Simulation summary

| Formula | Symmetry | System | Method | Average volume per atom [Å³/atom] | lab value |
|---|---|---|---|---|---|
| In2AlBP4 | Amm2 | - | GFN1-xTB (tight binding) | 21.4 | - |
| Mg4IrPdIn2 | P-6m2 | - | optB88-vdW | 20.1 | - |
| orthorhombic NiBa4SbO8 | Cmmm, No. 65 | - | r2SCAN meta-GGA | 15.5 | - |
| monoclinic zirconium titanium nickel silicide (ZrTi2NiSi4) | Pm, No. 6 | - | DFT-LDA | 14.7 | - |
| rhombohedral silver thulium sulfide (AgTmS2) | R-3m, No. 166 | - | DFT (PBEsol) | 19.7 | - |
| cubic intermetallic PuTl3 | Pm-3m, No. 221 | - | DFT (PBEsol) | 25.7 | - |
| orthorhombic ZnSiSbP | I212121, No. 24 | - | r2SCAN0 | 22.7 | - |
| cubic intermetallic Cu3IrIn8 | Pm-3m, No. 221 | at 3 GPa | r2SCAN meta-GGA | 20.3 | - |
| monoclinic Al5GaP4As2 | Cm, No. 8 | - | DFT-LDA | 20.7 | - |
| tetragonal silver zinc vanadium oxide (AgZnVO4) | I-4, No. 82 | - | CHGNet 0.3.0 (machine-learned potential) | 16.1 | - |
| tetragonal platinum sulfide (PtS) | P42/mmc, No. 131 | - | PET-OMat-S (machine-learned potential) | 19.0 | volume 18.36 Å³/atom (diffraction) |
| monoclinic mercury gallium aluminum chloride (Hg2GaAlCl4) | Cm, No. 8 | - | DFT (PBEsol) | 27.9 | - |